Formula & Symmetry & Case & Theory & Remark & Result & expt. \\
\hline
LiMgSc8Ag2Zn4 & P2/m & - & r2SCAN meta-GGA & - & volume per atom 19.7 Å³ per atom & - \\
VAu2Ag6 & C2/m, #12 & - & MACE-MPA-0 (machine-learned potential) & not the ground state & volume per atom 17.7 Å³ per atom & - \\
Hg5Se4Te & P3m1 & - & DFT-LDA & doubtful: it includes the strain energy of another functional's geometry & formation enthalpy -0.17 eV/atom & - \\
PbBeZn2Te4 & P3m1 & - & DFT-LDA & doubtful: the gap is so narrow that the bands may be inverted & directionally averaged hole effective mass (harmonic mean) 0.319 m_0 & - \\
Mn3FeCo2Ni6 & Pmm2, #25 & - & MACE-MPA-0 (machine-learned potential) & - & G_VRH 98.39 GPa; modulus of elasticity (Hill average) 247.3 GPa; ν (Hill average) 0.257; longitudinal sound speed in the polycrystalline material 6.016 km s⁻¹; shear sound speed (polycrystalline) 3.441 km s⁻¹; elastic Debye temperature θD 504.3 K & - \\
YbCo2Ga2 & I4/mmm & -1% biaxial strain in the (001) plane & HSE06 hybrid DFT & - & calculated energy band gap 0.00 eV & - \\
Sc6AsP2Sb3 & C2/m & -1% biaxial strain in the (010) plane & r2SCAN+SOC & - & DOS within ~0.4 eV of EF 0.194 states/eV per atom & - \\
LuInCl6 & C2/c & - & vdW-DF-cx & doubtful & directionally averaged hole effective mass (harmonic mean) 1.329 m_0 & - \\
C14H10N4O4 & P-1, #2 & pressure: 0.5 GPa & rVV10 & - & volume per atom 9.8 Å³ per atom & C14H10N4O4 (P-1) at ambient pressure: volume 10.53 Å³/atom (298 K, diffraction) \\
In2Al2BP5 & Cm & +2.4% biaxial strain in the (010) plane, other dimensions held & HSE06 hybrid DFT & - & calculated Eg (direct) 1.608 eV; E_strained − E_unstrained 15.74 meV per atom; mean in-plane stress σ∥ (positive = tensile) 4.994 GPa & - \\
CuZr & R-3m, #166 & - & EAM (force field) & doubtful: it relaxed to a cell whose proportions differ from the given one's by over 8% & E − E(Cm) 36.44 meV per atom & - \\
Mg3SnSe2Te2 & R3m & +2.4% biaxial strain in the (11-20) plane, other dimensions held & r2SCAN+rVV10 & - & calculated Eg (direct) 1.584 eV & - \\
Ti4W5 & P-3m1, #164 & under biaxial strain of -2% in the (10-10) plane & HSE06 hybrid DFT & - & calculated energy band gap 0.00 eV & - \\
Pb & I4/mmm, #139 & - & r2SCAN meta-GGA & - & volume per atom 31.1 Å³ per atom & Pb (Fm-3m): volume 30.33 Å³/atom (diffraction) \\
austenite (Fe) & - & -1.5% uniaxial strain parallel to [110] & AM05 & - & volume per atom 11.4 Å³ per atom & unstrained Fe (Fm-3m): volume 11.58 Å³/atom (diffraction) \\
K5AuCl4 & C2/m, #12 & - & WC & doubtful: it includes the strain energy of another functional's geometry & formation enthalpy -1.70 eV/atom & - \\
CH3N3O2Se & P-1, #2 & in the unit cell of CH3N3O2S & TM & doubtful & directionally averaged hole effective mass (harmonic mean) 3.745 m_0 & - \\
Ca2CoPtN & P4/mmm, #123 & - & HSE06 hybrid DFT & - & single-crystal elastic constant C33 353.2 GPa; single-crystal elastic constant C44 32.08 GPa; ν (Hill average) 0.281; longitudinal sound speed in the polycrystalline material 4.873 km s⁻¹; shear sound speed (polycrystalline) 2.692 km s⁻¹; elastic Debye temperature θD 344.8 K & - \\
Pt2Zn & P63/mmc, #194 & - & HSE06 hybrid DFT & - & volume per atom 14.8 Å³ per atom & - \\
Co2AgNi5 & P2, #3 & (001) plane strained biaxially by +1.5%, remaining dimensions unchanged & r2SCAN meta-GGA & - & DOS within ~0.2 eV of EF 0.974 states/eV per atom; spin polarization near the Fermi level -71.22 %; maximum spin magnetic moment on a single atom 2.027 μB; E_strained − E_unstrained 6.623 meV per atom; mean in-plane stress σ∥ (positive = tensile) 6.285 GPa & - \\
Zr3HfCN3 & P4/mmm, #123 & - & DFT (PBEsol) & - & DOS within ~0.2 eV of EF 0.282 states/eV per atom & - \\
Zn2Fe3Ge & R-3m, #166 & moments aligned ↑↑↓ & PBEsol+SOC & - & DOS within ~0.2 eV of EF 1.280 states/eV per atom; maximum spin magnetic moment on a single atom 1.665 μB; magnitude of the largest atomic orbital magnetic moment 0.070 μB; ΔE vs. the FM-start solution 205.0 meV per Fe atom & - \\
Mo2Ta2S5Te3 & P3m1, #156 & - & r2SCAN+rVV10 & - & formation enthalpy -0.83 eV/atom & - \\
Mn2Au3 & I4/mmm, #139 & - & r2SCAN meta-GGA & - & DOS within ~0.2 eV of EF 0.351 states/eV per atom; spin polarization near the Fermi level -19.08 %; maximum spin magnetic moment on a single atom 4.154 μB & - \\
AgCuCdSiSe4 & I-4, #82 & - & HSE06 hybrid DFT & - & calculated energy band gap 1.43 eV & - \\
SrNiCoSn2 & P4/nmm & - & DFT-LDA & - & calculated energy band gap 0.00 eV & - \\
Au2CuTiTe4 & I-42m, #121 & - & r2SCAN+SOC & - & formation enthalpy -0.20 eV/atom & - \\
Pt3Co4Ni & Pm & - & r2SCAN meta-GGA & doubtful: it includes the strain energy of another functional's geometry & formation enthalpy -0.08 eV/atom & - \\
Hf2TiVO8 & C2/m, #12 & - & DFT (PBEsol) & - & volume per atom 11.2 Å³ per atom & - \\
Sc3Cu3SeS5 & P31m, #157 & - & DFT (PBEsol) & - & electron effective mass m* 0.70 m_0 & - \\
Li2AlH5 & P4/mmm, #123 & - & AFQMC & - & energy of cohesion 2.473 eV/atom & - \\
TiIr & Pm-3m & - & r2SCAN+rVV10 & - & R(589 nm) 42.43 %; index of refraction at 589 nm 3.678; k (589 nm) 1.916; index of refraction at 193 nm 1.067; k (193 nm) 2.555 & - \\